Calculated properties

Compound	Symmetry	System	measured	Method	Cell volume per atom [Å^3/atom]
Bi2SSeTe	C2/m, no. 12	-	-	PBEsol+D3(BJ)	27.6
tetragonal BMo2	-	[001] axis strained uniaxially by +0.5%	unstrained BMo2 (I4/mcm): volume 12.15 Å³/atom (diffraction)	PET-OMAD-S (machine-learned potential)	12.0
BaO2Zn	P4/nmm, no. 129	-	BaO2Zn (P3121): volume 16.84 Å³/atom (diffraction)	rigid-ion Morse (force field)	14.8
GaPd5Zr	P4/mmm, no. 123	-	-	HSE06 hybrid DFT	16.1
Al2In2PSb3	P4mm, no. 99	-	-	r2SCAN meta-GGA	24.9
Rh3Te2	R32	-	Rh3Te2 (Cmcm): volume 17.70 Å³/atom (diffraction)	DFT-LDA	19.5
NTa3Zn	Cmcm, no. 63	under 2 GPa pressure	-	HISS	13.9
Fe2MnPd5Pt2	P4mm, no. 99	-	-	DFT (PBEsol)	14.0
SmTi2AlN	P4/mmm	at 3 GPa	-	SevenNet-0 (machine-learned potential)	16.9
TaTiW4	F-43m, no. 216	-	-	SOGGA	16.9
Zr6FeNi	I4/mmm	-	-	MACE-MPA-0 (machine-learned potential)	19.6
Al5IrNi3Ru	P4mm, no. 99	(001) plane strained biaxially by +1%	-	PET-OMAD-S (machine-learned potential)	12.5
Hf3SSe3Te2	P3m1	-	-	r2SCAN+D3(BJ)	26.4
Hf2O8TiZr	C2/m, no. 12	(001) plane strained biaxially by +1.5%	-	DFT (PBEsol)	12.0
BaSrAl4S8	C222	-	-	PET-MAD-S 1.6 (machine-learned potential)	24.8
CdAs2	I4122	-1% biaxial strain in the (110) plane	-	r2SCAN meta-GGA	25.1
AuCs	Pm-3m, no. 221	under 2 GPa pressure	AuCs (Pm-3m) at ambient pressure: volume 38.60 Å³/atom (293 K, diffraction)	rev-vdW-DF2	35.5
Cr2FeGaN	P4/mmm, no. 123	(001) plane strained biaxially by -1.2%	-	DFT-LDA	10.1
Cl6Cs2KV	Fm-3m, no. 225	-	-	MACE-MPA-0 (machine-learned potential)	32.4
BaPb2Ta2O8	R3m	-	-	r2SCAN meta-GGA	17.1
BPt6Ti2	Fm-3m, no. 225	-	-	DFT (PBEsol)	14.4
NbS2	R-3m, no. 166	[1-100] axis strained uniaxially by +1.5%	-	rVV10	20.6
MgCd2Hg2Te5	C2/m	at 2 GPa	-	DFT (PBEsol)	26.1
AgAlO8SSe	C2/m, no. 12	C2/m site ordering, fraction of unlike pairs = 100%	-	DFT (PBEsol)	12.7